Within r2SCAN, the (10-10) surface of wurtzite InN (P63mc) (9.2 Å film) is found to have an electron affinity of 4.7 eV. Measurements on InN (P63mc) find an electron affinity of 5.7 eV. The (0001) facet of beta-silicon nitride (5.9 Å thick layer) was studied in vdW-DF, where its electron affinity equals 3.9 eV. Experimentally, Si3N4 (amorphous) has an electron affinity of 2.1 eV. Within vdW-DF2, an atomically thin sheet of MoSSe (Imm2, #44) (1-layer-thick film) is found to have an electron affinity of 4.2 eV. Within LDA, the (110) facet of thortveitite-type yttrium disilicate (10.7 Å thick layer) is found to have an electron affinity of 2.2 eV. Within BLYP, the (11-20) facet of Cd2HgS2Se (P3m1, #156) (6.4 Å thick layer) is found to have an electron affinity of 3.8 eV. The (010) facet of ferroelectric orthorhombic zirconia (10.1 Å thick layer) was studied in LDA, where its electron affinity equals 3.9 eV. Experiment gives ZrO2 (phase not stated) an electron affinity of 2.4 eV. Within LDA, an atomically thin sheet of boron arsenide (BAs) (P63/mmc, #194) (3-layer-thick film) is found to have an electron affinity of 5.2 eV. A sheet of LiOH (P4/nmm) (5 layers) was studied in r2SCAN+D3(BJ), where its electron affinity equals 0.6 eV. An atomically thin sheet of SbAsP2 (P1, #1) (1-layer-thick film) was studied in PBE+D3 (remark: doubtful), where its electron affinity equals 3.4 eV. The (010) surface of RbKCu2O4 (Amm2) (11.7 Å film) was studied in PW91, where its electron affinity equals 3.4 eV. An atomically thin sheet of indium monosulfide (InS) was studied in r2SCAN, where its electron affinity equals 4.2 eV. The (001) facet of rutile rhodium dioxide (6.2 Å thick layer) was studied in PBEsol, where its electron affinity equals 5.4 eV. Within HSE06, a sheet of SnO is found to have an electron affinity of 2.1 eV. The (10-10) facet of Ca2PbF6 (P-3m1, #164) (7.0 Å thick layer) was studied in PBE, where its electron affinity equals 2.3 eV. An atomically thin sheet of 3R-indium monoselenide (3-layer-thick film) was studied in r2SCAN+rVV10, where its electron affinity equals 4.6 eV. When InSe (layered, R3m) is measured, the electron affinity is 4.45 eV (few layers). Within r2SCAN, the (11-20) surface of SrCd2Sb2 (P-3m1) (9.4 Å film) is found to have an electron affinity of 3.1 eV.